DFT results

Within r2SCAN+rVV10, the yttrium boride YB in R-3m, rhombohedral is found to have a γ (most stable face and termination) of 1.05 J m-2 and a work function of the most stable termination of the lowest-energy surface of 3.91 eV. Within r2SCAN+rVV10, the sodium indium telluride NaInTe2 in I4/mcm, tetragonal is found to have an E_form of -0.73 eV per atom. Within HSE, the nickel manganese rhodium oxide Ni8MnRh15O32 in P1, triclinic (remark: the magnetic order is undecided) is found to have a net spin moment of 0.07 μ_B/atom. the scandium gold antimonide Sc32AuSb31 in Im-3m, cubic was studied in r²SCAN, where its ρ equals 5.97 g/cc, its decomposition energy ΔEd (compound minus competing phases) equals 439 meV/atom, its atomisation energy per atom equals 3.97 eV per atom and its density of states at the Fermi level equals 1.06 per eV per atom. Within HSE06+D3, InAsS4 in I-4, tetragonal is found to have a net spin moment of 0.00 μ_B/atom. Within r2SCAN+U, the calcium chromium molybdenum oxide Ca8CrMo15O32 in C2/m, monoclinic is found to have a max. atomic moment of 2.47 μB, a magnetization of 0.00 T and an energy by which FM order is favored over the best competing order of -73 meV per magnetic atom. Within r2SCAN+rVV10, Ag32Sn7MoSe32 in Cm is found to have an E_form of -0.19 eV per atom. The (011) face of vanadium iron arsenide VFeAs2 in Pmc21, orthorhombic was studied in r²SCAN, where its meta-GGA (r2SCAN) adsorption energy for *F equals -1.944 eV. Sr20BiAu7O32 in I-42m was studied in r2SCANh, where its E_form equals -2.17 eV per atom. Ag2SnSeS2 in Cmc21, orthorhombic was studied in r²SCAN, where its net spin moment equals 0.00 μ_B/atom. Within r2SCAN+rVV10, the scandium aluminum silicide Sc2AlSi in Amm2, orthorhombic is found to have a K0 of 91 GPa. B at infinite dilution in niobium carbide Nb2C in P-3m1, trigonal was studied in r²SCAN, where its C-site substitutional solution enthalpy of B equals -1.12 eV, its ΔH_sol(B on C site) at saturation equals 0.66 eV and its B_C defect relaxation volume ΔV_rel equals 2.0 Å^3. L12 YPd3 was studied in r²SCAN, where its net spin moment equals 0.00 μ_B/atom. A neutral vacant O site in Ba2DySbO6 in Fm-3m, cubic (O-rich conditions) was studied in r²SCAN, where its formation enthalpy equals 4.81 eV. the cesium copper titanium telluride Cs2Cu2TiTe4 in C222, orthorhombic was studied in the study of doping limits (r2SCAN+rVV10, against HSE06's band edges), where its n-type Fermi-level pinning position below the conduction band edge equals 0.06 eV and its p-type pinning level E_pin − E_VBM equals -0.06 eV. An interstitial Co atom in ordered Sc0.125Ga0.875N in Cm, monoclinic was studied in the study of a defect (r2SCAN, against HSE06's band edges), where its E_f(defect) at EF = (EV + EC)/2 for the most favorable chemical potentials equals 3.51 eV and its interstitial formation energy at mid-gap (elemental reference) equals 3.41 eV. Within a hybrid's calculation of manganese's light (HSE06 ΔSCF on r2SCAN+U's structure, scaled to measurement), the calcium rhodium oxide CaRh2O4 in Pnma, orthorhombic is found to have an Eem(Mn²⁺) of 2.352 eV. The (001) face of Ru-Pd-Al compound RuPdAl2 in P4/mmm, tetragonal was studied in r²SCAN, where its surface energy per unit area equals 2.02 J m-2. Within r²SCAN, CaAu4Sn12 in Im-3 is found to have an E_form of -0.15 eV per atom. Within r2SCAN+rVV10, the (110) face of K2NiF4-type Ca2GeO4 is found to have a surface energy per unit area of 1.29 J m-2. Within r²SCAN, Nd3Ni4Si4 in Immm is found to have a ρ of 6.86 g/cc, a decomposition energy ΔEd (compound minus competing phases) of 141 meV/atom and a density of states at the Fermi level of 0.58 per eV per atom. Sc15In32SbO72 in P3, trigonal was studied in HSE, where its theoretical Eg (with SOC) equals 1.84 eV. LaSb3Se6 in P21/m, monoclinic was studied in HSEsol, where its E_form equals -0.78 eV per atom. The (001) face of La2Re2Si2C in C2/m, monoclinic was studied in r²SCAN, where its vacuum work function equals 2.64 eV. Within r²SCAN, Sc3Rh4Ga in R-3m is found to have a ρ of 8.17 g/cc, a decomposition energy ΔEd (compound minus competing phases) of 20 meV/atom, an atomisation energy per atom of 5.62 eV per atom and a density of states at the Fermi level of 0.17 per eV per atom. the Nd-Pt compound Nd3Pt2 in R-3, rhombohedral was studied in r2SCAN+rVV10, where its E_form equals -1.00 eV per atom. Within HSE, the molybdenum oxide Mo13O33 in C2, monoclinic is found to have an E_form of -1.86 eV per atom. Within r²SCAN, the (01-12) surface of CaNi4O8 in R-3m is found to have a surface energy per unit area of 0.94 J m-2. Within r²SCAN, the (0001) surface of Mg2B in P-3m1 is found to have an adsorption energy of OH calculated with the r²SCAN functional of -2.07 eV, a meta-GGA (r2SCAN) adsorption energy for *Cl of -2.20 eV and a r2SCAN adsorption energy of Cl relative to that of OH of -0.132 eV. Within r²SCAN, the (110) face of B2 TiOs is found to have a r2SCAN energy change on adsorption of H2O without dissociation of -0.80 eV. Within r2SCAN+rVV10, CdAlSbTe in R3m, rhombohedral is found to have an ionisation energy of a hydrogen-like donor of 10.9 meV, an orbit radius of a donor electron in the hydrogenic model of 58.5 Å and an ε_static (point-charge screening) of 11.3. Within r²SCAN, the (100) surface of Cr2B in Fddd is found to have a surface energy per unit area of 3.30 J m-2.